First-principles data

PBE run on MnP-type NiSi [Pnma, orthorhombic] finished: polycrystalline shear modulus G = 79.4 GPa, orientation-averaged Young's modulus = 206 GPa, effective isotropic Poisson ratio = 0.295, elastic stiffness coefficient c11 = 269 GPa, elastic stiffness coefficient c12 = 162 GPa, elastic stiffness coefficient c13 = 92.7 GPa [lab value: NiSi (Pnma): Young's modulus = 132 GPa (average in polycrystalline thin film)]
vdW-DF-cx run on InAs finished: polycrystalline shear modulus G = 25.4 GPa, orientation-averaged Young's modulus = 66.0 GPa, effective isotropic Poisson ratio = 0.298, elastic stiffness coefficient c11 = 76.1 GPa, elastic stiffness coefficient c12 = 43.5 GPa, elastic stiffness coefficient c13 = 43.5 GPa [lab value: shear modulus = 30.5 GPa (isotropic average), Young's modulus = 74 GPa, Poisson's ratio = 0.3, C11 = 84.4 GPa (cubic), C12 = 45.26 GPa (zinc blende, 300 K)]
r2SCAN run on GaAs finished: polycrystalline shear modulus G = 47.7 GPa, orientation-averaged Young's modulus = 117 GPa, effective isotropic Poisson ratio = 0.230, elastic stiffness coefficient c11 = 117 GPa, elastic stiffness coefficient c12 = 50.0 GPa, elastic stiffness coefficient c13 = 50.0 GPa [lab value: shear modulus = 46.6 GPa, Young's modulus = 117 GPa, Poisson's ratio = 0.24, C11 = 118 GPa (293 K), C12 = 53.8 GPa (zincblende, 300 K, recommended value)]
rVV10 run on scheelite-type GdLiF4 finished: polycrystalline shear modulus G = 29.9 GPa, orientation-averaged Young's modulus = 80.0 GPa, effective isotropic Poisson ratio = 0.336, elastic stiffness coefficient c11 = 112 GPa, elastic stiffness coefficient c12 = 56.4 GPa, elastic stiffness coefficient c13 = 63.4 GPa
rev-vdW-DF2 run on half-Heusler SnNiZr finished: polycrystalline shear modulus G = 74.9 GPa, orientation-averaged Young's modulus = 188 GPa, effective isotropic Poisson ratio = 0.255, elastic stiffness coefficient c11 = 243 GPa, elastic stiffness coefficient c12 = 70.0 GPa, elastic stiffness coefficient c13 = 70.0 GPa [lab value: shear modulus = 75.1 GPa (half-Heusler, isotropic polycrystal, printed as c44, RUS), Young's modulus = 241.1 GPa (half-Heusler, polycrystal, hot-pressed, nanoindentation), Poisson's ratio = 0.249 (half-Heusler, polycrystal, RUS)]
PBE0 run on GdB6 [Pm-3m, cubic] finished: polycrystalline shear modulus G = 102 GPa, orientation-averaged Young's modulus = 258 GPa, effective isotropic Poisson ratio = 0.265, elastic stiffness coefficient c11 = 491 GPa, elastic stiffness coefficient c12 = 29.0 GPa, elastic stiffness coefficient c13 = 29.0 GPa [lab value: Young's modulus = 209 GPa (polycrystal, 96.7% dense), C11 = 467 GPa (single crystal, 200 K, ultrasonic), C12 = 51 GPa (single crystal, 200 K, ultrasonic)]
vdW-DF3-opt2 run on tetragonal InTlSe2 finished: polycrystalline shear modulus G = 15.0 GPa, orientation-averaged Young's modulus = 38.5 GPa, effective isotropic Poisson ratio = 0.284, elastic stiffness coefficient c11 = 46.1 GPa, elastic stiffness coefficient c12 = 18.3 GPa, elastic stiffness coefficient c13 = 17.0 GPa [lab value: C11 = 42.11 GPa (single crystal, ultrasonic pulse-echo overlap), C12 = 12.59 GPa (single crystal, ultrasonic pulse-echo overlap), C13 = 8.93 GPa (single crystal, ultrasonic pulse-echo overlap)]
HSEsol run on O'3-NiNaO2 finished: polycrystalline shear modulus G = 89.1 GPa, orientation-averaged Young's modulus = 220 GPa, effective isotropic Poisson ratio = 0.237, elastic stiffness coefficient c11 = 240 GPa, elastic stiffness coefficient c12 = 80.2 GPa, elastic stiffness coefficient c13 = 62.4 GPa